DFT results

At the r²SCAN+D3(BJ) level, B19 IrW (-1.2% uniaxial strain parallel to [001]) shows a volume per atom of 14.6 Å3/atom. In the lab, unstrained IrW (Pmma) shows a volume of 14.78 Å³/atom (diffraction).
According to r²SCAN+D3(BJ), C2H6N10O2 (P-1) (at 1.5 GPa) has a volume per atom of 8.2 Å3/atom. In the lab, C2H6N10O2 (P-1) at ambient pressure shows a volume of 8.77 Å³/atom (298 K, diffraction).
According to PET-OMat-S (machine-learned potential), GaCrV2O6 (R3) has a volume per atom of 10.5 Å3/atom.
At the optPBE-vdW level, Mg2Hf2Sc (I4/mmm) shows a volume per atom of 22.3 Å3/atom.
At the r²SCAN+D3(BJ) level, MoWNbSe6 (Cm) shows a volume per atom of 20.8 Å3/atom.
According to PBEsol, Ti2ZrBa3O9 (Pmm2) (under an applied pressure of 6 GPa) has a volume per atom of 12.9 Å3/atom.
At the PBEsol level, Al2Co3B2 (Cmmm) shows a volume per atom of 9.6 Å3/atom.
According to PBEsol, NiCo2Fe3 (P-3m1) has a volume per atom of 11.0 Å3/atom.
At the r2SCAN level, GaAuMg2Se4 (I-42m) shows a volume per atom of 25.3 Å3/atom.
According to MACE-MPA-0 (machine-learned potential), K2TlPO4 (Imm2) has a volume per atom of 18.2 Å3/atom.
At the PBEsol level, PdCs2F3Br (Amm2) (-0.75% equibiaxial strain in (001)) shows a volume per atom of 25.4 Å3/atom.
At the BEEF-vdW level, La2Cu2S5 (P42/m) shows a volume per atom of 22.7 Å3/atom.